DFT results

Compound & Space group & Case & Method & Remark & EA [eV] & expt. \\
\hline
tetragonal Sr$_{2}$CaBN$_{3}$(110) surface & P4/mmm, no. 123 & 10.4 Å thick film & r2SCAN & - & 1.37 & - \\
monoclinic YScN$_{2}$ (yttrium scandium nitride) & C2/m, no. 12 & (010) facet, 14.9 Å thick film & PBEsol & - & 2.96 & - \\
tetragonal ordered MgS$_{0.2}$Te$_{0.8}$(100) surface & I$\bar{4}$m2, no. 119 & 6.7 Å thick film & HSEsol & doubtful: the cells may differ in a second way, such as a distortion that only some of them made, so their differences needn't come from the stated change & 3.16 & - \\
orthorhombic Sc$_{5}$AlN$_{6}$ (scandium aluminum nitride) & Cmmm, no. 65 & (010) facet, 19.8 Å thick film & r2SCAN & - & 2.96 & - \\
orthorhombic lanthanum tantalate(110) surface & Cmc2$_{1}$, no. 36 & 3.8 Å thick film & r2SCAN & - & 1.39 & - \\
Sb2S3 & - & neutral S vacancy (site 2 of 3) in a sheet, 30-atom cell & SOGGA & - & 3.93 & - \\
monoclinic ordered In$_{0.8}$Al$_{0.2}$P$_{0.4}$Sb$_{0.6}$(010) surface & Cm, no. 8 & 4.4 Å thick film & r2SCAN & - & 3.61 & - \\
rhombohedral K$_{2}$HF(10$\bar{1}$0) surface & R$\bar{3}$m, no. 166 & 6.7 Å thick film & HISS & - & 1.25 & - \\
ordered MoSSe$_{0.5}$Te$_{0.5}$ & - & 2D form & HISS & doubtful & 3.54 & - \\
trigonal Ga$_{5}$AlN$_{3}$As$_{3}$(10$\bar{1}$0) surface & P31m, no. 157 & 5.3 Å thick film & PBEsol & - & 4.37 & - \\
hexagonal germanium monosulfide & P6$_{3}$mc, no. 186 & 2D form, 1-layer slab & HISS & doubtful & 3.95 & GeS (Pnma): electron affinity = 4.11 eV (photoemission ionisation energy minus band gap) \\
Mg2AgInSe4 & Cm & (010) surface, 8.5 Å film & r2SCAN+rVV10 & - & 4.13 & - \\
trigonal ScAg$_{2}$InO$_{4}$ (scandium silver indium oxide) & P$\bar{3}$m1, no. 164 & (10$\bar{1}$0) facet, 8.4 Å thick film & r2SCAN & - & 4.35 & - \\
HfTe2Cl2 & C2/m & (001) surface, 12.9 Å film & r2SCAN & - & 4.65 & - \\
monoclinic KTlS (potassium thallium sulfide) & P2$_{1}$/m, no. 11 & (100) facet, 22.2 Å thick film & vdW-DF3-opt1 & - & 2.11 & - \\
LiH$_{2}$N & - & 2D form & LDA & - & 1.74 & - \\
LiInSe2 & R-3m & (10-10) surface, 5.6 Å film & LDA & - & 4.41 & - \\
TlCuZrSe3 & Cmcm & (110) surface, 7.4 Å film & HSE06 & - & 3.64 & - \\
rhombohedral AsBr6KLi2(10-10) slab & R-3, #148 & 7.7 Å thick film & r2SCAN & - & 5.04 & - \\
trigonal ordered Mg$_{0.5}$Cd$_{0.5}$S$_{0.75}$Te$_{0.25}$(11$\bar{2}$0) surface & P3m1, no. 156 & 6.3 Å thick film & r2SCAN+D3(BJ) & - & 3.32 & - \\
monoclinic Ba$_{2}$SrB$_{2}$O$_{6}$(100) surface & C2/m, no. 12 & 8.5 Å thick film & r2SCAN+D3(BJ) & - & 0.67 & - \\
GaNbO4 & P2/c & (001) surface, 9.9 Å film & PBEsol & - & 4.36 & - \\
orthorhombic ordered Cd$_{0.4}$Zn$_{0.6}$S$_{0.4}$Se$_{0.6}$(100) surface & Imm2, no. 44 & 8.0 Å thick film & r2SCAN & - & 3.89 & - \\
monoclinic Cu2CdGeSSe3 & Cm, No. 8 & (010) facet, 16.0 Å thick film & AM05 & - & 4.51 & - \\
Pb2Cd2SnSe5 & R-3m & (11-20) surface, 8.4 Å film & LDA & - & 3.89 & - \\
BaScAuS3 & Cmcm & (110) surface, 3.8 Å film & HSE06 & - & 2.92 & - \\
orthorhombic Co2CuF8Sr(010) slab & Cmmm, #65 & 10.8 Å thick film & r2SCAN & - & 5.64 & - \\
orthorhombic SrAg$_{2}$GeS$_{4}$(110) surface & Pmn2$_{1}$, no. 31 & 10.6 Å thick film & r2SCAN & - & 3.19 & - \\
rhombohedral Pb$_{3}$Sn$_{2}$Se$_{2}$Te$_{3}$(11$\bar{2}$0) surface & R3m, no. 160 & 8.8 Å thick film & HSE06 & - & 3.56 & - \\
KNaZnSe$_{2}$ (potassium sodium zinc selenide) & - & slab cut parallel to the (001) plane, ~8 Å thick, indexed on the ordered crystal's axes & r2SCAN & - & 2.35 & - \\
CsCuF3 & P4/mbm & (101) surface, 10.0 Å film & r2SCAN+D3(BJ) & - & 5.10 & - \\
trigonal KCdSbCl$_{6}$(11$\bar{2}$0) surface & P312, no. 149 & 13.7 Å thick film & optB86b-vdW & - & 3.50 & - \\